Calculated properties

BaPtGe (P2_13, #198), -2% biaxial strain in the (001) plane / r²SCAN / average volume per atom 25.7 Å3/atom; vs measured: unstrained BaPtGe (P213): volume 25.59 Å³/atom (diffraction)
YMnCoGe2 (I-4m2, #119) / PET-OMat-S (machine-learned potential) / minimum optical phonon frequency ω_min at the Γ point (imaginary modes negative) 105.5 cm⁻¹
Zr2Ta2C3 (C2/m, #12), at 4.5 GPa / PBEsol / average volume per atom 13.1 Å3/atom
SrCuO2 (Cmmm, #65) / HSE06 / formation energy -1.59 eV atom⁻¹
LiZn2ScO4 (Aem2, #39) / r²SCAN / hole conductivity effective mass (directional harmonic mean) 2.775 m_0 / relative energy E_rel (reference: I-42m ordering) 13.02 meV atom⁻¹
SmZn2Ge2 (I4/mmm, #139), on the lattice of SmAg2Ge2 / r²SCAN / N(E) within ~0.2 eV of EF 0.902 states/eV per atom / degree of spin polarisation around EF 77.12 % / maximum local spin moment 5.454 μ_B
GeH4 (I-43m) / LDA (remark: doubtful) / hole conductivity effective mass (directional harmonic mean) 1.273 m_0
Au2CuAsO4 (P1, #1) / PBEsol / lattice parameter a 4.905 Å / unit-cell parameter b 5.385 Å / mass density 8.558 g/cm³ / average nearest-neighbor distance 1.836 Å